| Formula | Symmetry | System | Theory | Remark | Result | experimental value |
|---|---|---|---|---|---|---|
| Cs3Li3Bi2 | R-3m | - | r2SCAN+D3(BJ)-ATM | - | theoretical minimum direct band gap 1.476 eV | - |
| zinc-blende CdS | - | +4.5% shear strain between [110] and [001] | evGW@r2SCAN | - | theoretical minimum direct band gap 2.382 eV | unstrained CdS (sphalerite, F-43m): band gap 2.4 eV |
| Cd5HgSe4Te2 | P3m1 | +3% uniaxial strain along [11-20] | rev-vdW-DF2 | doubtful: the gap is so narrow that the bands may be crossed or inverted | theoretical minimum direct band gap 0.102 eV | - |
| Mg2SnSiN4 | I-42m | at 8 GPa | HSE06 | - | theoretical minimum direct band gap 3.510 eV | - |
| AlTe | R-3m | +1.5% biaxial strain in the (0001) plane | LDA | - | theoretical minimum direct band gap 0.947 eV | - |
| CoAsS4 | C2/m | - | vdW-DF2 | doubtful: the gap is so narrow that the bands may be crossed or inverted | theoretical minimum direct band gap 0.224 eV | - |
| Bi2VSbO8 | I-4 | - | DD-r2SCANH | - | theoretical minimum direct band gap 3.949 eV | - |
| In2S3 | C2/m | - | HSE06 | - | theoretical minimum direct band gap 1.864 eV | In2S3 (β, I41/amd): smallest direct gap 2.03 eV (300 K, optical) |
| CaLaZnSbO6 | Cm | - | HSE06 | - | theoretical minimum direct band gap 4.329 eV | - |
| Mn2OSe | Fdd2 | - | HSE06 | - | theoretical minimum direct band gap 2.530 eV; maximum atom-resolved spin moment 4.138 Bohr magnetons | - |
| Cd2ZnSe3 | I-4m2 | - | LDA | - | theoretical minimum direct band gap 0.457 eV | Cd2ZnSe3 (alloy, P63mc): band gap 1.99 eV (295 K, photoluminescence) |
| Mg2HgZnTe4 | Pmm2 | +0.8% biaxial strain in the (100) plane | r²SCAN | - | theoretical minimum direct band gap 1.325 eV | - |
| HfZrO4 | Cmmm | at 6 GPa | HSE06 | - | theoretical minimum direct band gap 5.294 eV | - |
| BiTeF | P63mc | -1% biaxial strain in the (0001) plane | r²SCAN | - | theoretical minimum direct band gap 1.838 eV | - |
| MgHfN2 | R-3m | -0.5% uniaxial strain along [0001] | HSE06 | - | theoretical minimum direct band gap 3.175 eV | - |
| Al2In3Ga3N8 | P3m1 | - | HSE06 | - | theoretical minimum direct band gap 1.352 eV | - |